First-principles data

HfGeO4 (space group No. 115)
functional: GGA-PBEsol
lowest zone-centre optic mode frequency (negative when imaginary): -69.18 1/cm

Y3AlO6 (space group No. 146)
functional: SevenNet-l3i5+D3(BJ) (machine-learned potential)
lowest zone-centre optic mode frequency (negative when imaginary): 154.9 1/cm

PtNiGa2 (space group No. 123)
functional: PET-OMat-S (machine-learned potential)
lowest zone-centre optic mode frequency (negative when imaginary): 60.73 1/cm

NaCuS (space group No. 129), +3% biaxial strain in the (001) plane, other dimensions held
functional: r2SCAN meta-GGA
lowest zone-centre optic mode frequency (negative when imaginary): 60.40 1/cm

hcp Ag, +3% biaxial strain in the (0001) plane, other dimensions held
functional: GGA-PBEsol
lowest zone-centre optic mode frequency (negative when imaginary): 70.80 1/cm

ordered Ba0.5Ca0.5SnO3 (space group No. 123)
functional: GGA-PBEsol
lowest zone-centre optic mode frequency (negative when imaginary): -128.6 1/cm

AlSe (space group No. 12)
functional: PET-OMat-S+D3(BJ) (machine-learned potential)
lowest zone-centre optic mode frequency (negative when imaginary): 104.7 1/cm

hcp Ru (space group No. 194)
functional: GGA-PBEsol
lowest zone-centre optic mode frequency (negative when imaginary): 196.0 1/cm

Ti3CN2 (space group No. 164)
functional: GFN1-xTB (tight binding)
lowest zone-centre optic mode frequency (negative when imaginary): 121.3 1/cm

La3TiO6 (space group No. 156)
functional: SevenNet-l3i5 (machine-learned potential)
lowest zone-centre optic mode frequency (negative when imaginary): -148.9 1/cm

Cd3PAs (space group Cmme)
functional: MACE-MPA-0 (machine-learned potential)
lowest zone-centre optic mode frequency (negative when imaginary): -57.29 1/cm

ideal beta-cristobalite GeO2 (space group Fd-3m), on the lattice of TiO2
functional: GGA-PBEsol
remark: doubtful
lowest zone-centre optic mode frequency (negative when imaginary): 55.96 1/cm
average high-frequency dielectric constant: 2.983
measured: unstrained GeO2 (P42/mnm): electronic permittivity = 4.1 (in the basal plane)

Ba3MgSn4O12 (space group Pmm2)
functional: MACE-MPA-0 (machine-learned potential)
lowest zone-centre optic mode frequency (negative when imaginary): -76.36 1/cm

YScInN3 (space group No. 44)
functional: GGA-PBEsol
lowest zone-centre optic mode frequency (negative when imaginary): 119.1 1/cm
average high-frequency dielectric constant: 9.530
n_avg (long-wavelength limit, mean over directions): 3.087

InBNSb (space group No. 156), +2.4% biaxial strain in the (0001) plane, other dimensions held
functional: GGA-PBEsol
lowest zone-centre optic mode frequency (negative when imaginary): 61.69 1/cm

GeSSe (space group No. 156)
functional: PBE+D3(BJ)
lowest zone-centre optic mode frequency (negative when imaginary): 143.3 1/cm